Simulation summary

We ran DFT-LDA on platinum palladium nickel silicide (Pt$_{3}$Pd$_{4}$NiSi$_{8}$) [Pm] (+3% [100] uniaxial strain, lateral dimensions fixed) and found that its average nearest-neighbor distance is 2.404 Å, its minimum distance from Pt to its nearest neighbors is 2.380 Å and its distance from platinum to the furthest atom in its first coordination sphere is 2.923 Å.
When magnesium cobalt oxide (MgCoO$_{2}$) [Pmmm] ((100) biaxial strain, ε = -1%) is calculated with DFT-LDA, the lattice parameter a is 2.875 Å, the cell parameter along the b axis is 2.940 Å, the unit-cell parameter c is 4.114 Å, the D$_{calc}$ is 5.503 g/cm^3, the average nearest-neighbor distance is 2.056 Å and the minimum distance from Mg to its nearest neighbors is 2.056 Å.
When ScCrH2 [Pmmm] (+2% uniaxial strain along [001]) is calculated with DFT (PBEsol), the frequency of the lowest Γ-point optical mode (negative values denote imaginary frequencies) is 165.2 cm-1.
When ordered InP$_{0.5}$As$_{0.5}$ [P$\bar{4}$m2] ((001) biaxial strain, ε$_{∥}$ = +2%, ε$_{⊥}$ = 0) is calculated with GFN1-xTB (tight binding), the E$_{strain}$ is 8.266 meV/atom and the mean biaxial stress (tension positive) is 2.314 GPa.
We ran r2SCAN meta-GGA on TlBi intermetallic [R$\bar{3}$m] and found that its density of states within about 0.2 eV of the Fermi energy is 0.556 states/eV per atom.
We ran TPSS on AuCuNiSn [F-43m] (remark: doubtful: it includes the strain energy of another functional's geometry) and found that its formation enthalpy is 0.0 eV/atom.
Experimentally, Ag (Fm-3m) has a shear modulus of 28 GPa (approximate), a Young's modulus of 78 GPa and a Poisson's ratio of 0.38 (bulk). We ran DFT (PBEsol) on hcp Ag (hcp (A3) input geometry) and found that its density of states within about 0.2 eV of the Fermi energy is 0.280 states/eV per atom, its average electron speed at the Fermi level is 13.39 10⁵ m/s, its shear modulus (VRH average) is 35.90 GPa, its E$_{VRH}$ is 97.86 GPa, its structural energy difference ΔE relative to the fcc phase is 4.54 meV/atom and its ν (Hill average) is 0.363.
When Ta2O5 (Pmmm) at ambient pressure is measured, the volume is 12.73 Å³/atom (diffraction). When tantalum oxide (Ta$_{2}$O$_{5}$) [I4/mmm] (P = 1.5 GPa) is calculated with DFT (PBE), the volume per atom is 19 Å^3/atom.